Computed values

compound; symmetry; system; theory; remark; result; observed
C20H16Br2; P-1; +0.75% biaxial strain in the (001) plane; r2SCAN+D3(BJ); -; computed lowest direct bandgap 3.407 eV; -
AuAg₂K₃As₂; C2/m, No. 12; +1.2% biaxial strain in the (001) plane; SCAN+rVV10; -; computed lowest direct bandgap 1.171 eV; -
LiGaS₂ (lithium thiogallate); I-42d, No. 122; -; PBEsol; -; computed lowest direct bandgap 2.898 eV; LiGaS2 (Pna21): optical gap 4.02 eV (at 80 K, from a Tauc plot of absorption, on a single crystal)
C₈H₉NSe; P-1, No. 2; at 1 GPa; AK13; -; computed lowest direct bandgap 2.428 eV; -
Ga₃Sc₅N₈; P2/m, No. 10; -; DSH; -; computed lowest direct bandgap 2.353 eV; -
Zn₄Pb₄Se₇Te; P3m1, No. 156; -; HSE06; -; computed lowest direct bandgap 1.119 eV; -
beta-Ga2Se3; Cc; +1.8% shear strain between [100] and [010]; PBEsol; -; computed lowest direct bandgap 1.066 eV; unstrained Ga2Se3 (Cc): band gap 2.28 eV (optical absorption edge)
Zn₄MgSe₂Te₃; R3m, No. 160; -2% uniaxial strain along [11-20]; HSE06; -; computed lowest direct bandgap 1.523 eV; -
Lu2ScAuO6; P-1; -; r²SCAN; -; computed lowest direct bandgap 2.344 eV; -
CaGe₂O₅; P-1, No. 2; -2.25% biaxial strain in the (001) plane; M06; -; computed lowest direct bandgap 5.592 eV; -
ZnN₆; C2, No. 5; -; HSE06; -; "computed lowest direct bandgap 4.827 eV; median optical excitation energy 7.199 eV"; -
Li₅HF₄; R-3m, No. 166; -; DD-RSH-CAM; doubtful: the k-mesh, or the interpolation on it, may be too coarse; computed lowest direct bandgap 9.853 eV; -
Ga₂In₂Te₃Se₃; Cm, No. 8; -; evGW@r2SCAN; -; computed lowest direct bandgap 1.271 eV; -
Al₃GaP₃As; R3m, No. 160; on the lattice of GaAl3P3Sb; HISS+SOC; -; "computed lowest direct bandgap 2.321 eV; m_h* (harmonic average over directions) 0.298 m0"; -
Au₂KP; I-42d, No. 122; -0.75% biaxial strain in the (001) plane; B3LYP; -; computed lowest direct bandgap 1.836 eV; -
CsGeI₂Br; Pmmm, No. 47; -; PBEsol; -; computed lowest direct bandgap 1.695 eV; -
anti-K2NiF4-type Bi₂Ca₄O; -; +1.5% biaxial strain in the (100) plane; HSE06; -; "computed lowest direct bandgap 1.725 eV; strain energy 3.486 meV/atom; half-trace of the in-plane stress tensor (compression negative) 1.450 GPa"; -
ZrSe₃ (zirconium triselenide); P2₁/m, No. 11; +1.6% uniaxial strain along [001], other dimensions held; HSE06+D3; -; "computed lowest direct bandgap 1.356 eV; strain energy 0.398 meV/atom; tension-positive uniaxial stress 0.397 GPa"; -
Au2HgSnS2Te2; Fmm2; -; HSE06; -; computed lowest direct bandgap 0.227 eV; -
PbB₂Se₄; I422, No. 97; -; HSE06; -; "computed lowest direct bandgap 2.698 eV; m_h* (harmonic average over directions) 0.435 m0"; -
Al₂GaScO₆; P-3m1, No. 164; on the lattice of ScInAl2O6; GW (G0W0@PBE); -; computed lowest direct bandgap 4.658 eV; -
ZrGeO₄ (zirconium germanate); Cm, No. 8; on the lattice of TiGeO4; GW (G0W0@PBEsol); -; computed lowest direct bandgap 5.986 eV; -
α-tungsten trioxide; P4/ncc, No. 130; +0.75% uniaxial strain along [001]; PBEsol; -; computed lowest direct bandgap 1.017 eV; unstrained WO3 (P21/c): smallest direct gap 3.5 eV (direct optical gap, photoelectrochemical)
InAl₅As₃Bi₃; P3m1, No. 156; on the lattice of InAl5As3Sb3; MS2; -; computed lowest direct bandgap 0.199 eV; -
GaAuOS; P2₁/c, No. 14; -; PBEsol; -; computed lowest direct bandgap 1.875 eV; -
W₄S₃Se₅; Pm, No. 6; +1.6% biaxial strain in the (001) plane; HSE06@PBE; -; computed lowest direct bandgap 1.690 eV; -
TiMg₈Si₃Se₁₆; Pm, No. 6; -; GW (G0W0@r2SCAN); -; computed lowest direct bandgap 3.430 eV; -
CuYGeS₃; P2₁/m, No. 11; -; HSE06; -; computed lowest direct bandgap 2.252 eV; -
KGeO₂H; Cmcm, No. 63; -; DSH; -; computed lowest direct bandgap 5.491 eV; -
GaSc₃Sb₄Se₄Te₈; Pm, No. 6; -; r2SCAN0; doubtful; computed lowest direct bandgap 0.915 eV; -
C₈H₆O₄; P-1, No. 2; at 4 GPa; HSE06+D3(BJ); -; computed lowest direct bandgap 3.581 eV; -
H₃S₂; P1, No. 1; -; B3LYP; -; computed lowest direct bandgap 5.266 eV; -